Crystal  Symmetry  System  Method  Remark  Static εr  measured
BeHgZnS3  Imm2, #44  +1.5% biaxial strain in (100), no Poisson relaxation  GGA-PBEsol  doubtful  14.2  -
Ga2Te5  I4/m, #87  -1.2% uniaxial strain parallel to [001]  r²SCAN  -  21.5  -
InGaSTe2  Cc  -1.5% biaxial strain in the (001) plane  r²SCAN+D3(BJ)-ATM  -  11.8  -
Na2LiTlI4  Cmmm  +0.5% biaxial strain in the (010) plane  LDA  -  12.2  -
AuPO4  C2/c  -  r²SCAN+D3(BJ)-ATM  -  5.8  -
Cs3RbCa4As2Sb2  I4mm  -  r²SCAN  -  11.2  -
delafossite AgAlO2  R-3m, #166  [0001], [11-20] shear strain component = +1.5%  r²SCAN  -  10.0  -
NaInZrF6  P312  -  GGA-PBEsol  -  12.8  -
Mg6SiO8  Fm-3m, #225  -  GGA-PBEsol  -  8.7  -
CdSnO3  R3c, #161  -  GGA-PBEsol  doubtful  16.3  -
MgZn3Te4  Pm  -  r²SCAN  -  9.6  -
MgCN2  R-3m, #166  biaxially strained by +1% in the (0001) plane  r²SCAN  -  8.3  -
KNaPH  P3m1, #156  -  r²SCAN+D3(BJ)-ATM  -  10.7  -
PbC2N2S2  C2/c  -  GGA-PBEsol  -  22.1  -
MgHe2TiF6  Fm-3m, #225  -  GGA-PBEsol  -  6.3  -
Ba3In2O6  I4/mmm, #139  -1% uniaxial strain parallel to [110]  r²SCAN  -  21.5  -
ScCuSSe  C2/m, #12  -  GGA-PBEsol  doubtful  19.2  -
CaZnSi2N4  I-4, #82  -  r²SCAN  -  12.0  -
AgInTe2  I-42m  +0.5% biaxial strain in the (110) plane  r²SCAN  -  11.1  unstrained AgInTe2 (I-42d): static permittivity = 8.1 (300 K, E perpendicular to [111])
RaGaO6I  P312, #149  -  r²SCAN  -  9.5  -
Ca3MgO4  Cmmm, #65  -0.8% uniaxial strain parallel to [001]  GGA-PBEsol  -  18.2  Ca3MgO4 (alloy, Fm-3m): static permittivity = 10 (film, 15 nm, capacitance-voltage)
Ti2Pd2GeSi  R3m  -  r²SCAN  -  24.5  -
Cs3RbLi2P2  Pm  +1.5% uniaxial strain along [100]  GGA-PBEsol  doubtful  15.0  -
CsKCa2As2  P4mm, #99  keeping the CsKCa2P2 lattice  GGA-PBEsol  -  12.2  -